Simulation summary

anatase IrO₂ [I4₁/amd] | MACE-MPA-0 (machine-learned potential) | volume per atom: 12.9 A^3/atom; vs measured: IrO2 (P42/mnm): volume = 10.68 Å³/atom (diffraction)
(100) In₃Al₂P₅ surface [I4̄m2], 8.1 Å thick layer | DFT-r2SCAN (remark: doubtful: it includes the strain energy of another functional's geometry) | surface energy: 0.82 J/m2